We ran HSE06 on ZnAs2O4 (zinc metaarsenite) (P4_2/mbc) and found that its formation energy is -1.29 eV/atom.

When Al7O9 (P-3) is calculated with r²SCAN, the net magnetic moment is 0.00 μB/atom.

When LiFeSnO4 (Pnma) is calculated with r2SCAN+U, the calculated least direct gap is 3.12 eV.

We ran r²SCAN on SrO2 (strontium peroxide) (I4/mmm) (remark: without LO-TO splitting) and found that its highest zone-center phonon frequency is 928 cm-1. As measured, it has a highest zone-centre phonon of 865 cm⁻¹ (powder, Raman).